Task: estimate the DFT (PBEsol) result for a gold-on-palladium substitution (AuPd) in PdCoSi4 [#123] (1 in 4).
Answer: lattice parameter along the a axis 3.794 angstrom, c lattice constant 5.900 angstrom, average distance from the dopant site to its 8 nearest neighbors 2.542 angstrom and relative change in volume per atom 1.318 %

Task: estimate the DFT (PBEsol) result for TiSiC2 [#160].
Answer: lattice parameter along the a axis 3.170 angstrom and c lattice constant 15.99 angstrom

Q: What does DFT (PBEsol) give for sulvanite-type Cu3TaS4 [P-43m]?
A: The lattice parameter along the a axis is 5.416 angstrom.
When it is measured, a = 5.504 Å (powder).

Q: What does PBE+D3(BJ) give for an antimony-on-selenium substitution (SbSe) (site 1 of 2) in InGa3Se2S2 [#156] (1 in 8)?
A: The lattice parameter along the a axis is 3.773 angstrom, the c lattice constant is 15.71 angstrom, the average distance from the dopant site to its 3 nearest neighbors is 2.619 angstrom and the relative change in volume per atom is 0.607 %.

Q: What does DFT (PBEsol) give for CuTaO3 [R-3c]?
A: The lattice parameter along the a axis is 5.168 angstrom, the c lattice constant is 14.21 angstrom, the D_calc is 8.868 g/cm^3, the ⟨d_NN⟩ is 1.978 angstrom and the closest atom–atom distance is 1.973 angstrom.

Q: What does DFT (PBEsol) give for a (110) film of InAs (about 9 Å thick)?
A: The lattice parameter along the a axis is 4.305 angstrom, the unit-cell edge length b is 6.088 angstrom, the ⟨d_NN⟩ is 2.620 angstrom and the thickness between the outermost atoms is 7.029 angstrom.

Task: estimate the DFT (PBE) result for a cadmium-on-gold substitution (CdAu) (site 3 of 3) in Cu4InAu3Sn4 [#99] (1 in 6).
Answer: lattice parameter along the a axis 4.332 angstrom, c lattice constant 12.65 angstrom, average distance from the dopant site to its 10 nearest neighbors 2.939 angstrom and relative change in volume per atom 1.370 %

Task: estimate the DFT (PBEsol) result for In substituting for Ga (site 2 of 3) in Ga3AlN4 [Pm] (1 in 12).
Answer: lattice parameter along the a axis 5.181 angstrom, unit-cell edge length b 3.186 angstrom, c lattice constant 5.515 angstrom, average distance from the dopant site to its 4 nearest neighbors 2.109 angstrom and relative change in volume per atom 1.965 %

Q: What does DFT (PBEsol) give for a zirconium-on-titanium substitution (ZrTi) in TiWSi4 [#22] (1 in 6)?
A: The lattice parameter along the a axis is 4.674 angstrom, the unit-cell edge length b is 8.233 angstrom, the c lattice constant is 8.553 angstrom, the average distance from the dopant site to its 14 nearest neighbors is 2.840 angstrom and the relative change in volume per atom is 1.425 %.

Task: estimate the DFT (PBEsol) result for a germanium-on-antimony substitution (GeSb) in CaMg2Sb2 [#164] (8.33% Ge).
Answer: lattice parameter along the a axis 4.623 angstrom, c lattice constant 7.419 angstrom, average distance from the dopant site to its 7 nearest neighbors 2.869 angstrom and relative change in volume per atom -1.443 %

Task: estimate the DFT (PBEsol) result for RbNiCl3 [P63/mmc].
Answer: lattice parameter along the a axis 6.882 angstrom and c lattice constant 5.815 angstrom
In the lab, RbNiCl3 (P63/mmc) shows a = 6.955, c = 5.906 Å (diffraction).

Task: estimate the DFT (PBEsol) result for SnPbS2 [#123].
Answer: lattice parameter along the a axis 4.122 angstrom, c lattice constant 5.824 angstrom, D_calc 6.545 g/cm^3, ⟨d_NN⟩ 2.912 angstrom and closest atom–atom distance 2.912 angstrom
Measurements on SnPbS2 (teallite, Pnma) find a density of 6.36 g/cm³.

Q: What does DFT (r2SCAN) give for zincblende cadmium(II) selenide?
A: The lattice parameter along the a axis is 6.143 angstrom.
When it is measured, a = 6.077 Å (zinc blende).

Task: estimate the DFT (PBE) result for rocksalt table salt [#225].
Answer: lattice parameter along the a axis 5.679 angstrom, D_calc 2.119 g/cm^3, ⟨d_NN⟩ 2.839 angstrom and closest atom–atom distance 2.839 angstrom
In the lab, NaCl (Fm-3m) shows a = 5.631 Å (powder X-ray diffraction) and a density of 2.2 g/cm³ (rocksalt, 298 K).

Q: What does DFT (PBE) give for an aluminum-on-silicon substitution (AlSi) (next to 4 Ge) in SiGe [#38] (under -1.2% of biaxial strain in the (100) plane ({110} on the underlying cubic axes), 12.5% Al)?
A: The lattice parameter along the a axis is 4.029 angstrom, the unit-cell edge length b is 7.839 angstrom, the c lattice constant is 11.08 angstrom, the average distance from the dopant site to its 4 nearest neighbors is 2.439 angstrom and the relative change in volume per atom is 0.813 %.

Q: What does DFT (PBE) give for a gallium-on-zinc substitution (GaZn) (site 3 of 4) in MgZn2O3 [#156] (1 in 12)?
A: The lattice parameter along the a axis is 3.299 angstrom, the c lattice constant is 15.79 angstrom, the average distance from the dopant site to its 4 nearest neighbors is 1.916 angstrom and the relative change in volume per atom is 0.603 %.

Q: What does DFT (PBE) give for Hf3Zr2C2N3 [#160]?
A: The lattice parameter along the a axis is 3.260 angstrom and the c lattice constant is 39.89 angstrom.

Task: estimate the DFT (PBEsol) result for a carbon-on-nitrogen substitution (CN) (site 2 of 2) in YSc2N3 [#71] (16.7% C).
Answer: lattice parameter along the a axis 3.270 angstrom, unit-cell edge length b 4.619 angstrom, c lattice constant 9.868 angstrom, average distance from the dopant site to its 6 nearest neighbors 2.348 angstrom and relative change in volume per atom 1.652 %

Q: What does DFT (PBE) give for Mo substituting for Nb in TaNbC2 [R-3m] (1 in 7)?
A: The lattice parameter along the a axis is 3.164 angstrom, the c lattice constant is 15.49 angstrom, the average distance from the dopant site to its 6 nearest neighbors is 2.253 angstrom and the relative change in volume per atom is -0.490 %.

Task: estimate the PBE+D3(BJ) result for InGa3TeSeS2 [#156].
Answer: lattice parameter along the a axis 3.838 angstrom, c lattice constant 15.89 angstrom, D_calc 4.871 g/cm^3, ⟨d_NN⟩ 2.509 angstrom, average distance between In and its 4 nearest neighbours 2.549 angstrom and average distance between Ga and its 4 nearest neighbours 2.508 angstrom

Q: What does DFT (PBE) give for a copper-on-titanium substitution (CuTi) in HfZr2TiO8 [#6] (1 in 4)?
A: The lattice parameter along the a axis is 5.665 angstrom, the unit-cell edge length b is 3.371 angstrom, the c lattice constant is 6.444 angstrom, the average distance from the dopant site to its 7 nearest neighbors is 2.171 angstrom and the relative change in volume per atom is 1.238 %.

Q: What does DFT (PBE) give for CsCl-type caesium hydride?
A: The lattice parameter along the a axis is 3.850 angstrom, the D_calc is 3.897 g/cm^3, the ⟨d_NN⟩ is 3.334 angstrom and the closest atom–atom distance is 3.334 angstrom.
Experiment gives it a = 3.82 Å (powder, 100 K). Experiment gives CsH (Fm-3m) a density of 3.4 g/cm³ (298 K).

Task: estimate the DFT (PBEsol) result for a manganese-on-iron substitution (MnFe) (site 2 of 3) in Fe5PtNi4 [#123] (20% Mn).
Answer: lattice parameter along the a axis 2.565 angstrom, c lattice constant 17.49 angstrom, average distance from the dopant site to its 12 nearest neighbors 2.523 angstrom and relative change in volume per atom 1.070 %

Q: What does DFT (r2SCAN) give for Bi substituting for Zr (site 2 of 4) in HfZr7N8 [C2/m] (1 in 14)?
A: The lattice parameter along the a axis is 11.29 angstrom, the unit-cell edge length b is 6.530 angstrom, the c lattice constant is 5.649 angstrom, the average distance from the dopant site to its 6 nearest neighbors is 2.404 angstrom and the relative change in volume per atom is 2.277 %.